Calculated properties

| formula | symmetry | system | functional | result | measured |
|---|---|---|---|---|---|
| tetragonal Mo-Fe-Ir compound MoFeIr<sub>2</sub> | No. 123 | +1.2% uniaxial strain along [001] | DFT-r2SCAN | density of states within about 0.2 eV of the Fermi level 0.630 states/eV per atom; mean Fermi velocity 4.341 10⁵ m/s; energy relative to the unstrained cell 2.600 meV/atom; uniaxial stress, positive in tension 5.160 GPa | - |
| triclinic C<sub>6</sub>H<sub>6</sub>BIO<sub>2</sub> | No. 2 | at 1 GPa | PET-OMat-S+D3(BJ) (machine-learned potential) | volume 10.7 Å³/atom | C6H6BIO2 (P-1) at ambient pressure: volume = 12.37 Å³/atom (193 K, diffraction) |